cubic BZO [#221], W-on-Zr substitution (WZr), 1 in 8
functional: TM
calculated maximum gap around the Fermi energy: 2.389 eV
calculated HOMO-LUMO gap: 0.000 eV
experimental value: undoped BaZrO3 (cubic perovskite, Pm-3m): band gap = 4.74 eV (UV-visible transmittance)

Co₅FeZr₆ [#65], (010)-oriented surface, 13.3 Å film
functional: BEEF-vdW
electronic density of states near the Fermi level (within about 0.2 eV): 0.805 states/eV per atom
spin polarisation near the Fermi level: 17.81 %
maximum atom-resolved spin moment: 1.066 μB

CrRh2 [Cmcm], (010) surface, 6.8 Å film
functional: LDA
surface energy: 3.4 J m-2

Mo₂NiW₂ [#1]
functional: PBEsol+DMFT
largest long-lived d-shell local moment in the paramagnetic state: 0.128 μB
max. d-shell μ_inst: 1.738 μB
mass enhancement factor: 1.169

Cd₃S₂Te₆Zn₅ [#8], Ga-on-Cd substitution (GaCd) (next to 1 S and 3 Te), 1 in 6
functional: r²SCAN+rVV10
calculated maximum gap around the Fermi energy: 0.872 eV
calculated HOMO-LUMO gap: 0.000 eV

Al₅Co₄Ir [#123]
functional: r2SCAN
ΔHf: -0.6 eV per atom

HfNbCN [P3m1], Mo substituting for Hf (next to 6 N), 25% Mo
functional: r2SCAN
cell length a: 3.086 angstrom
unit-cell parameter c: 10.90 angstrom
average distance from the impurity site to the 6 nearest atoms: 2.192 angstrom
relative variation of the volume per atom: -1.787 %

Cd₃S₄Se₃Zn₄ [#160], neutral Zn-on-Cd antisite defect (ZnCd) (site 2 of 3), 42-atom cell
functional: PBEsol
remark: doubtful: it relaxed to a cell whose proportions differ from the given one's by over 8%
calculated maximum gap around the Fermi energy: 0.858 eV
calculated HOMO-LUMO gap: 0.858 eV

Co₃InO₈Tl [#8]
functional: OFR2
remark: doubtful: it includes the strain energy of another functional's geometry
ΔHf: -1.3 eV per atom

ZrRuPdGa [I-4m2], (100) surface, 4.2 Å film
functional: PET-OMat-S (machine-learned potential)
surface energy: 1.5 J m-2

Ca₂MgO₃ [#71], (001)-oriented surface, 14.6 Å film
functional: rMS-RPBEl
electron affinity (EA): 0.9 eV

quicklime (CaO), Sc-on-Ca substitution (ScCa), 1 in 16
functional: LDA
remark: doubtful: it includes the strain energy of another functional's geometry
substitution energy: 0.4 eV